formula  space group  case  theory  remark  result  experiment
(010) monoclinic C3 Si5 surface  Cm, monoclinic  8.0 Å thick  r²SCAN  doubtful: the cells may differ in a second way, such as a distortion that only some of them made, so their differences needn't come from the stated change  CBM depth below vacuum 4.61 eV  -
In3GaTeSe3  P3m1  I substituting for Se (site 1 of 3), 1 in 12  PBEsol+D3(BJ)  doubtful: it includes the strain energy of another functional's geometry  energy of substitution 0.29 eV  -
ordered Ta$_{0.5}$Nb$_{0.5}$S$_2$  -  atomically thin sheet  optB88-vdW  -  WF 6.28 eV  -
MoSeTe  -  Br substituting for Te (site 1 of 2) in a sheet, 25% Br  PBEsol  doubtful  WF 4.78 eV  -
CaPd2As2  I4/mmm  (100) surface, 6.4 Å film  vdW-DF  doubtful: it includes the strain energy of another functional's geometry  surface energy γ 0.77 J/m²  -
orthorhombic ordered Hf$_{0.25}$Ti$_{0.75}$NCl  Cmm2, orthorhombic  atomically thin sheet, 1-layer  PBE+D3(BJ)  doubtful  valence band maximum below the vacuum level 6.55 eV  -
(10$\bar{1}$0) rhombohedral Fe1 Ni1 surface  R$\bar{3}$m, rhombohedral  5.7 Å thick  LDA  -  WF 4.65 eV  -
(11$\bar{2}$0) rhombohedral ordered PbS$_{0.5}$Se$_{0.5}$ surface  R$\bar{3}$m, rhombohedral  10.6 Å thick  HSE06  -  calculated direct band gap 0.473 eV  bulk PbS0.5Se0.5 (alloy, Fm-3m): band gap 0.33 eV (300 K)
tetragonal Cl1 F1 Rb2  P4/mbm, tetragonal  -  PBE  -  modulus of rigidity (Hill average) 6.84 GPa; Young's modulus E in the Hill approximation 17.72 GPa; stiffness matrix element C11 30.87 GPa; stiffness matrix element C12 5.00 GPa; stiffness matrix element C13 3.43 GPa; stiffness matrix element C33 45.99 GPa  -
(11$\bar{2}$0) rhombohedral germanium telluride surface  -  8.5 Å thick  RPBE  -  CBM depth below vacuum 3.95 eV  GeTe (R3m): electron affinity 4.2 eV (2e+20 carriers per cm³, from Al-Al2O3-GeTe junction, tunnelling)
monoclinic ordered Zn$_{0.2}$Cd$_{0.8}$S$_{0.8}$Se$_{0.2}$  Cm, monoclinic  -  LDA  doubtful: it includes the strain energy of another functional's geometry  formation energy -0.66 eV per atom  -
(11$\bar{2}$0) 3R-CuRhO$_2$ surface  -  6.1 Å thick  PW91  doubtful: it includes the strain energy of another functional's geometry  surface energy γ 1.36 J/m²  -